{"formula": "PdSn2", "sg": "Fm-3m", "xc": "PBEsol", "DOS within ~0.2 eV of E_F [states/eV per atom]": 0.389, "⟨v_F⟩ [10⁵ m/s]": 9.596, "shear modulus (VRH average) [GPa]": 22.74, "Young's modulus (Voigt–Reuss–Hill average) [GPa]": 63.10, "C11 [GPa]": 127.2, "C12 [GPa]": 76.26}
{"formula": "Nb4C2PS", "sg": "P-6m2", "xc": "r2SCAN", "remark": "doubtful: two programs disagree under PBEsol", "heat of formation [eV per atom]": -0.95}
{"formula": "Pd7Cu", "sg": "Fm-3m", "xc": "GFN1-xTB (tight binding)", "isotropic aggregate V_P [km s⁻¹]": 3.932, "transverse wave speed c_T in a polycrystalline solid [km s⁻¹]": 1.430, "Debye temperature derived from elastic moduli [K]": 194.0}
{"formula": "elemental silver (Ag)", "case": "biaxial ε_∥ = +1.5%, (110) plane", "xc": "PET-OMAD-S (machine-learned potential)", "strain energy [meV/atom]": 4.021, "avg. in-plane stress (+ = tension) [GPa]": 2.559}
{"formula": "lutetium(III) sulfide (Lu2S3)", "sg": "R-3", "xc": "HSE12+SOC", "computed E_g^dir [eV]": 4.028}
{"formula": "ordered Zr0.5Ti0.5", "sg": "P-3m1", "case": "4/4 superlattice", "xc": "vdW-DF-C09", "computed energy band gap [eV]": 0.00}
{"formula": "La4NiIn3", "sg": "Pmm2", "xc": "r²SCAN+rVV10", "heat of formation [eV per atom]": -0.47}
{"formula": "CaTaO3", "sg": "P4/mbm", "xc": "N12", "DOS within ~0.4 eV of E_F [states/eV per atom]": 0.264, "shear modulus (VRH average) [GPa]": 80.90, "Young's modulus (Voigt–Reuss–Hill average) [GPa]": 211.3, "C11 [GPa]": 242.0, "C12 [GPa]": 137.6, "C13 [GPa]": 116.3}
{"formula": "Ba3PtO4", "sg": "I4/mmm", "case": "biaxial ε_∥ = +0.5%, (001) plane", "xc": "PET-OMat-S+D3(BJ) (machine-learned potential)", "cell volume per atom [Å^3/atom]": 18.6}
{"formula": "SnSi3O8", "sg": "P3", "xc": "r2SCAN", "remark": "doubtful", "hole conductivity effective mass (directional harmonic mean) [m_e]": 2.404}
{"formula": "Li5CuO4", "sg": "C2/m", "xc": "PBEsol+U", "remark": "doubtful", "hole conductivity effective mass (directional harmonic mean) [m_e]": 2.999}
{"formula": "L10 AuCu", "sg": "P4/mmm", "case": "-2% uniaxial strain along [100]", "xc": "PBEsol", "remark": "without LO-TO splitting", "highest Γ-point phonon frequency [cm-1]": 204}
{"formula": "Zr3Co6Al2In", "sg": "Immm", "xc": "rVV10", "net spin moment [μB/atom]": 0.25}
{"formula": "B1 yttrium mononitride", "case": "-1.5% uniaxial deformation along [001]", "xc": "PET-OMAD-S (machine-learned potential)", "cell volume per atom [Å^3/atom]": 14.2, "measured": "unstrained YN (Fm-3m): volume 14.50 Å³/atom (diffraction)"}
{"formula": "Al3AsSb2", "sg": "P3m1", "xc": "optB86b-vdW", "heat of formation [eV per atom]": -0.24}
{"formula": "Mg2YCo2", "sg": "I4/mmm", "xc": "r2SCAN", "net spin moment [μB/atom]": 0.53}
{"formula": "AlB2N3", "sg": "P63mc", "case": "external pressure of 4 GPa", "xc": "r2SCAN", "remark": "without LO-TO splitting", "highest Γ-point phonon frequency [cm-1]": 1271}
{"formula": "Na2SnGeBr6", "sg": "R3", "xc": "r2SCAN", "remark": "doubtful: the cell's symmetry or starting geometry may have kept it from a lower structure", "conduction-band effective mass [m_e]": 0.65}
{"formula": "Sc2YAlN4", "sg": "P4mm", "xc": "HSE06", "heat of formation [eV per atom]": -1.63}
{"formula": "BaSrZn", "sg": "F-43m", "xc": "HSE06", "bulk modulus B [GPa]": 14}
{"formula": "CaNiGa2", "sg": "Cmcm", "xc": "PBEsol", "ρ(300 K) [micro-ohm cm]": 17.6}
{"formula": "diamond (carbon)", "case": "biaxial ε_∥ = +1.5%, (110) plane", "xc": "r2SCAN", "volumetric mass density [g/cm^3]": 3.438, "mean NN distance [Å]": 1.548, "distance from carbon to the closest atom in its first coordination shell [Å]": 1.548, "longest C–X distance (X = first-shell neighbor) [Å]": 1.565, "lattice strain Δd/d_0 of the (110) planes [%]": -0.169, "measured": "unstrained C (diamond, Fd-3m): density 3.51 g/cm³ (298 K, type I)"}
{"formula": "Zr2Hf2CoIrSi4", "sg": "C222", "case": "in the unit cell of Zr2Ta2CoIrSi4", "xc": "PBEsol", "remark": "without LO-TO splitting", "highest Γ-point phonon frequency [cm-1]": 565}
{"formula": "Cu2SiS3", "sg": "Imm2", "case": "biaxial ε_∥ = -1.5%, (010) plane", "xc": "HSE06", "unit-cell edge length a [Å]": 3.568, "unit-cell parameter b [Å]": 11.12, "unit-cell edge length c [Å]": 5.284, "volumetric mass density [g/cm^3]": 3.983, "mean NN distance [Å]": 2.175, "distance from silicon to the closest atom in its first coordination shell [Å]": 2.082, "measured": "unstrained Cu2SiS3 (hexagonal (wurtzite), P63mc): density 3.81 g/cm³ (experimental, not X-ray)"}
{"formula": "ordered Na0.5Li1.5S", "sg": "P-4m2", "xc": "PBEsol", "cell volume per atom [Å^3/atom]": 17.2}
{"formula": "TiAg", "sg": "P-6m2", "case": "3/3 superlattice", "xc": "HSE06", "DOS within ~0.4 eV of E_F [states/eV per atom]": 0.528}
{"formula": "CsKSe", "sg": "P42/mmc", "case": "on the lattice of CsKS", "xc": "HSE06", "computed energy band gap [eV]": 2.54}
{"formula": "PtAu2Zn", "sg": "P4mm", "xc": "PBEsol", "cell volume per atom [Å^3/atom]": 15.5}
{"formula": "Co3NiMn4", "sg": "Im-3m", "xc": "HSE06", "computed energy band gap [eV]": 0.00}
{"formula": "ScGaAl", "sg": "P-6m2", "xc": "PBEsol", "C13 [GPa]": 55.60, "C33 [GPa]": 132.5, "C44 [GPa]": 82.19, "direction-averaged Drude plasma frequency [eV]": 4.559, "bare in-plane plasma frequency ω_p,ab [eV]": 3.733, "Drude plasma energy ħω_p along the c axis [eV]": 5.871}
{"formula": "indium(III) nitride (InN)", "case": "-2.4% uniaxial deformation along [11-20]", "xc": "mBJ", "computed energy band gap [eV]": 0.75, "measured": "unstrained InN (P63mc): band gap 0.7 eV (approximate)"}
{"formula": "CsSn2F5", "sg": "I4/mmm", "xc": "rev-vdW-DF2", "hole conductivity effective mass (directional harmonic mean) [m_e]": 0.847}